cubic Sb (Fm-3m) by LDA => volume 25.9 Å³/atom; vs experiment: volume 24.49 Å³/atom (diffraction)